Calculated properties

When Cu4ZnAl (space group C2/m) is calculated with PBEsol, the density of states within about 0.2 eV of the Fermi energy is 0.273 states/eV per atom, the G_Hill is 43.59 GPa, the VRH Young's modulus is 118.9 GPa, the Poisson's ratio νH in the Hill approximation is 0.364, the polycrystalline longitudinal sound velocity is 5.078 km/s and the polycrystalline transverse sound velocity is 2.345 km/s. As measured, AgAlTe2 (I-42d) has a volume of 29.31 Å³/atom (diffraction). When AgAlTe₂ (silver aluminum ditelluride) (space group I4̄2d) is calculated with PBEsol, the V/N is 29.9 Å³ per atom. We ran SOGGA11 on Na₂SrSiO₄ (space group I4̄2m) (remark: doubtful: it relaxed to a cell whose proportions differ from the given one's by over 8%; without LO-TO splitting) and found that its top zone-centre optical mode is 860 1/cm. We ran mBEEF on rock-salt SrO (space group Fm-3m) (+2.25% uniaxial strain along [001], other dimensions held) and found that its strain energy is 3.559 meV atom⁻¹ and its tension-positive uniaxial stress is 3.230 GPa.